DFT results

PbSi3C3Sn (Pm), +1% biaxial strain in the (001) plane / PBEsol (remark: without LO-TO splitting) / highest zone-center phonon frequency: 830 cm⁻¹
Cu6InSn (P-6m2) / r2SCAN / volume: 13.9 Å³ per atom
monoclinic Ca3FeCu2O6 (C2/m) / LDA / net magnetic moment: 0.28 μB per atom
hexagonal niobium trialuminide (NbAl3) (P6_3/mmc) / PBEsol / formation energy: -0.24 eV per atom [measured: NbAl3 (I4/mmm): formation enthalpy = -28.4 kcal/mol, or -0.308 eV/atom (298 K)]
MoIrNiZn (I-4m2), on the lattice of TaIrNiZn / r2SCAN / mean distance to the nearest neighbour: 2.669 Å / mean distance from the Mo site to its 12 nearest neighbours: 2.699 Å
LiScSn2O6 (R3), +2.4% uniaxial strain along [0001] / HSE06 / computed band gap: 4.25 eV
rhombohedral V4Cr (R-3m) / PBEsol+DMFT / largest lasting moment of a d shell in the paramagnet: 0.282 μB / largest instantaneous moment of a d shell: 1.964 μB / mass enhancement of the quasiparticles: 1.297
rhombohedral BaPdAlGa (R3m) / HSE06 / elastic constant C13: 21.07 GPa / elastic constant C33: 76.21 GPa / elastic constant C44: 11.94 GPa / Poisson's ratio (Hill average): 0.318 / longitudinal speed of sound in a polycrystal: 3.877 km/s / transverse speed of sound in a polycrystal: 2.004 km/s
rhombohedral BaSrCuGa (R3m) / r2SCAN / density: 4.135 g/cm³ / mean distance to the nearest neighbour: 2.931 Å / lattice constant a: 4.420 Å / lattice constant c: 25.51 Å / mean distance from the Cu site to its 3 nearest neighbours: 2.552 Å
cubic ordered Ta0.5Nb0.5Cr2 (F-43m), at the lattice parameters of HfNbCr4 / HSE06 / lowest optical phonon at the zone centre (negative if imaginary): 157.1 cm⁻¹
orthorhombic TaSi7C2Ge6 (Imm2) / PBEsol (remark: without LO-TO splitting) / highest zone-center phonon frequency: 629 cm⁻¹
monoclinic Ag2Fe2TeS3 (C2) / LDA (remark: not the ground state; doubtful) / volume: 18.3 Å³ per atom
monoclinic AgZn2AlSe3S (Cm) / r2SCAN / mean electron effective mass: 0.16 electron masses
CrB-type scandium monosilicide (Cmcm) / r2SCAN (remark: without LO-TO splitting) / highest zone-center phonon frequency: 393 cm⁻¹
monoclinic AgAl2O3Br (Cm) / optB88-vdW / formation energy: -2.24 eV per atom
LaAgSb2 (P4/nmm) / HSE06 / lowest optical phonon at the zone centre (negative if imaginary): -31.68 cm⁻¹
tetragonal Mn3Fe2 (P4/mmm) / PBEsol / density: 8.607 g/cm³ / mean distance to the nearest neighbour: 2.398 Å / lattice constant a: 2.776 Å / lattice constant c: 13.85 Å / mean distance from the Fe site to its first shell of neighbours: 2.544 Å
orthorhombic Re4CoNiSn6 (Immm) / PBEsol / density of states within about 0.4 eV of the Fermi level: 0.682 states/eV per atom / shear modulus (Hill average): 73.20 GPa / Young's modulus (Hill average): 190.8 GPa / highest zone-centre vibration of the computed cell: 226.2 cm⁻¹ / Poisson's ratio (Hill average): 0.303 / longitudinal speed of sound in a polycrystal: 4.755 km/s
tetragonal TiMo2Ru3 (P4/mmm), at the lattice parameters of TiTa2Ru3 / LDA / density of states within about 0.2 eV of the Fermi level: 1.210 states/eV per atom
ScTe (P63/mmc), at 1.5 GPa / PET-OMat-S (machine-learned potential) / volume: 25.0 Å³ per atom [measured: ScTe (P63/mmc) at ambient pressure: volume = 24.71 Å³/atom (293 K, diffraction)]
tetragonal OCl2 (I4_1/amd) / r2SCAN+D3(BJ) (remark: without LO-TO splitting) / highest zone-center phonon frequency: 643 cm⁻¹
cubic ZrNi4Ga (F-43m) / PBEsol+DMFT / computed band gap: 0.00 eV
trigonal WTi5N3 (P3m1) / vdW-DF2 / volume: 13.1 Å³ per atom
tetragonal Zr5Mo2 (I4/mmm) / PET-OMAD-S (machine-learned potential) / lowest optical phonon at the zone centre (negative if imaginary): 42.27 cm⁻¹
hexagonal NbNi6Ga (P-6m2) / SCAN+rVV10 (remark: doubtful: it includes the strain energy of another functional's geometry) / formation energy: -0.23 eV per atom
WAlO4 (Cmmm), +2% biaxial strain in the (001) plane, other dimensions held / r2SCAN (remark: without LO-TO splitting) / highest zone-center phonon frequency: 833 cm⁻¹
WB2 (Pmmn) / r2SCAN / density of states within about 0.2 eV of the Fermi level: 0.149 states/eV per atom / Drude plasma energy (mean over directions): 4.477 eV / resistivity times mean free path, ρλ (mean over directions): 18.86 10⁻¹⁶ Ω m²
rhombohedral CsNaLiLaI6 (R3) / PBEsol / shear modulus (Hill average): 4.32 GPa / Young's modulus (Hill average): 11.57 GPa / elastic constant C11: 20.84 GPa / elastic constant C12: 11.84 GPa / elastic constant C13: 7.20 GPa / elastic constant C33: 15.86 GPa
orthorhombic ordered In0.5Ga0.5S (Pmn2_1) / r2SCAN / hole mass (harmonic mean over directions): 0.810 m_e
Heusler TiCo2Al, -1% axial strain in the [110] direction / PBEsol+DMFT / largest lasting moment of a d shell in the paramagnet: 0.350 μB / largest instantaneous moment of a d shell: 1.582 μB / mass enhancement of the quasiparticles: 1.659
tetragonal TiPt2 (I4/mmm) / PBEsol+DMFT / largest lasting moment of a d shell in the paramagnet: 0.099 μB / largest instantaneous moment of a d shell: 1.535 μB / mass enhancement of the quasiparticles: 1.073
monoclinic Na2YSbO4 (P2/m) / PBEsol / bulk modulus: 84 GPa